DFT results

KAuO2 (space group Cmcm), +0.75% biaxial strain in the (001) plane by optB88-vdW → calculated bandgap 1.37 eV
RbYS2 (space group P-3m1), on the lattice of RbScS2 by RS-DDH → calculated bandgap 3.34 eV; vs experiment: RbYS2 (R-3m): optical gap 4.04 eV (at room temperature, from photoluminescence excitation spectra, on an Eu-doped single crystal)
Ag₄Sn₂Se₃STe₂ (space group P1) by r²SCANh → calculated bandgap 0.94 eV
WNi₃Zn₂ (space group P4/mmm) by optB88-vdW → calculated bandgap 0.00 eV
GaAlNSb (space group P3m1) by GGA-PBEsol → calculated bandgap 0.00 eV
Ga2AlN2As (space group Cm) by HISS+SOC (remark: doubtful) → calculated bandgap 0.67 eV
Mg₃Sc₃Au₂ (space group P6̄2m) by HSE → calculated bandgap 0.00 eV
SrB₂PtO₆ (space group R3̄), at p = 8 GPa by HSE → calculated bandgap 4.16 eV
In2Al2P3As (space group P-4m2), +1.5% uniaxial strain along [110] by DD-r²SCANH → calculated bandgap 2.09 eV
AlGa₃SbAs₃ (space group Pm) by rMS-RPBEl → calculated bandgap 0.26 eV
Ba₂LuPO₆ (space group Fm3̄m), +1.6% (001) biaxial strain, out-of-plane dimension fixed by PBEsol+D3(BJ) → calculated bandgap 4.25 eV
Hf₂CrN (space group P3̄m1) by AM05 → calculated bandgap 0.00 eV